Computed values

VMoN2 (space group No. 166), on the lattice of ZrMoN2 by DFT-r2SCAN (remark: doubtful) → net magnetic moment μ 0.25 Bohr magnetons per atom
VNbO4 (space group No. 65) by AM05 → net magnetic moment μ 0.30 Bohr magnetons per atom
CdMnSe2 (space group No. 8), +1.6% biaxial strain in the (010) plane, other dimensions held by DFT-PBEsol → net magnetic moment μ 0.00 Bohr magnetons per atom
La2FeAlO6 (space group P4/mmm) by DFT (LDA) → net magnetic moment μ 0.23 Bohr magnetons per atom
WVS3Te (space group No. 156), on the lattice of WMoS3Te by DFT (LDA) → net magnetic moment μ 0.01 Bohr magnetons per atom
YMnAl (space group No. 129) by PW91 → net magnetic moment μ 0.78 Bohr magnetons per atom
KCoAlF6 (space group No. 74) by PBE+U → net magnetic moment μ 0.00 Bohr magnetons per atom
PbSrRu2O6 (space group Fm-3m) by DFT-PBEsol → net magnetic moment μ 0.34 Bohr magnetons per atom
nickel (space group No. 225) by DFT (LDA) → net magnetic moment μ 0.61 Bohr magnetons per atom [measured: saturation moment per atom 0.606 μB (fcc, 0 K)]
MnI2 (space group C2/m), -0.8% uniaxial strain along [010] by DFT-PBE → net magnetic moment μ 0.00 Bohr magnetons per atom
MgCr4Se8 (space group No. 160), on the lattice of MgCr4S8 by DFT (LDA) → net magnetic moment μ 0.77 Bohr magnetons per atom
PbCo2ZrO6 (space group No. 123), on the lattice of BaCo2ZrO6 by PBE+U (remark: doubtful) → net magnetic moment μ 0.40 Bohr magnetons per atom
Mo4AlSe8 (space group No. 160) by DFT-PBEsol → net magnetic moment μ 0.07 Bohr magnetons per atom
Sr3HfMn2O9 (space group No. 99), -2.25% biaxial strain in the (001) plane by LDA+U → net magnetic moment μ 0.00 Bohr magnetons per atom
NaCrP2S7 (space group C2), +2.4% biaxial strain in the (001) plane, other dimensions held by DFT-PBE → net magnetic moment μ 0.27 Bohr magnetons per atom
Fe2Pd (space group No. 187) by AM05 → net magnetic moment μ 1.56 Bohr magnetons per atom
HfMo2TiO8 (space group No. 10) by PBEsol+U → net magnetic moment μ 0.33 Bohr magnetons per atom
tetrataenite (NiFe), +1.5% uniaxial strain along [001] by LAK → net magnetic moment μ 1.80 Bohr magnetons per atom [measured: unstrained NiFe (alloy, Fm-3m): saturation moment per atom 1.64 μB (magnetic induction)]
Co7PtPd6 (space group P4/mmm), at 12 GPa by vdW-DF2 → net magnetic moment μ 1.07 Bohr magnetons per atom
Cs2HfVBr6 (space group P-3m1) by DFT-PBEsol → net magnetic moment μ 0.10 Bohr magnetons per atom
Pb3V2Ge4O14 (space group No. 150) by DFT-r2SCAN → net magnetic moment μ 0.17 Bohr magnetons per atom
AuFeV2O7 (space group No. 5) by optB88-vdW → net magnetic moment μ 0.45 Bohr magnetons per atom
Be8VZn4 (space group No. 139) by DFT-PBE → net magnetic moment μ 0.00 Bohr magnetons per atom
CoS2 (space group Pa-3), at 1.5 GPa by DFT-HSE06 → net magnetic moment μ 0.33 Bohr magnetons per atom [measured: CoS2 (pyrite, Pa-3) at ambient pressure: saturation moment per atom 0.27 μB (given as unpaired electrons per Co, saturation magnetization)]